HSE06+BSE predicts that MgCdSn2O6 in R3 has a refractive index at 589 nm including excitonic effects of 2.061.

As measured, unstrained HfO2 (phase not stated) has a refractive index of 1.95 (infrared). HSE06+BSE predicts that HfO2 in P42/nmc (+1.6% uniaxial strain along [110]) has a refractive index at 589 nm including excitonic effects of 2.299.

G0W0+BSE gives ordered Ge<sub>1.5</sub>Si<sub>1.5</sub>N<sub>4</sub> in #146 (uniaxially strained by -1.5% along [0001]) a refractive index at 589 nm including excitonic effects of 2.168.

Experiment gives CN (Pbca) a refractive index of 1.462 (film, at 670 nm, 100 K, two-laser interferometry). G0W0+BSE gives CN in Pnnm a refractive index at 589 nm including excitonic effects of 2.186.

HSE06+BSE predicts that LuO<sub>9</sub>Sc<sub>2</sub>Y<sub>3</sub> in #156 has a refractive index at 589 nm including excitonic effects of 2.087.

HSE06+BSE gives Ga<sub>2</sub>O<sub>7</sub>Si<sub>2</sub> in #12 (uniaxially strained by -1.2% along [001]) a refractive index at 589 nm including excitonic effects of 1.859.

HSE06+BSE predicts that Ca<sub>5</sub>Se<sub>6</sub>Sr in #12 has a refractive index at 589 nm including excitonic effects of 2.522.

HSE06+BSE predicts that silver aluminate in #194 has a refractive index at 589 nm including excitonic effects of 2.474.

HSE06+BSE gives I<sub>2</sub>MgO<sub>2</sub>Sr<sub>2</sub> in #12 (biaxially strained by +2% in the (001) plane) a refractive index at 589 nm including excitonic effects of 2.176.

HSE06+BSE gives ordered Sr<sub>0.5</sub>Ca<sub>0.5</sub>Y<sub>2</sub>O<sub>4</sub> in #216 (biaxially strained by -0.8% in the (001) plane) a refractive index at 589 nm including excitonic effects of 1.986.

HSE06+BSE predicts that ordered Mg<sub>2</sub>Si<sub>0.5</sub>Ge<sub>0.5</sub>O<sub>4</sub> in #216 (biaxially strained by -1.5% in the (001) plane) has a refractive index at 589 nm including excitonic effects of 1.778.

In the lab, Mg2SiO4 (olivine) shows a refractive index of 1.651 (at 589 nm, mean index). HSE06+BSE gives Mg2SiO4 in Cmc21 a refractive index at 589 nm including excitonic effects of 1.796.

HSE06+BSE predicts that Ba3SrMg2Si4O14 in Cm has a refractive index at 589 nm including excitonic effects of 1.751.

HSE06+BSE gives BrI<sub>2</sub>Li<sub>3</sub> in #44 a refractive index at 589 nm including excitonic effects of 2.000.

HSE06+BSE gives calcium orthostannate in #55 (ε<sub>biax</sub> = +3% in the (010) plane, all other strains zero) a refractive index at 589 nm including excitonic effects of 2.002.

HSE06+BSE gives beta-TaNO in P21/c (at 15 GPa) a refractive index at 589 nm including excitonic effects of 2.939.

HSE06+BSE gives GaGeLiO<sub>4</sub> in #82 a refractive index at 589 nm including excitonic effects of 1.862.

When unstrained Mg2GeO4 (spinel, Fd-3m) is measured, the refractive index is 1.768 (at 589 nm). HSE06+BSE predicts that magnesium orthogermanate in #122 (ε<sub>biax</sub> = +3% in the (001) plane, all other strains zero) has a refractive index at 589 nm including excitonic effects of 1.796.

HSE06+BSE gives CdFO<sub>2</sub>Sb in #11 (uniaxially strained by +2% along [010]) a refractive index at 589 nm including excitonic effects of 2.216.

HSE06+BSE gives Mg<sub>4</sub>Nb<sub>2</sub>O<sub>9</sub> in #150 (P321 atomic arrangement with 8% mixed pairs) a refractive index at 589 nm including excitonic effects of 2.174.

G0W0+BSE gives AlInO<sub>3</sub> in #161 (ε<sub>biax</sub> = -3% in the (10-10) plane, all other strains zero) a refractive index at 589 nm including excitonic effects of 1.924.

HSE06+BSE gives AgLa<sub>2</sub>LiO<sub>2</sub>Se<sub>2</sub> in #115 a refractive index at 589 nm including excitonic effects of 2.667.

G0W0+BSE gives AlGaS<sub>4</sub>Sr in #125 a refractive index at 589 nm including excitonic effects of 2.244.

G0W0+BSE predicts that ordered Sn<sub>0.5</sub>Si<sub>2.5</sub>N<sub>4</sub> in #82 has a refractive index at 589 nm including excitonic effects of 2.240.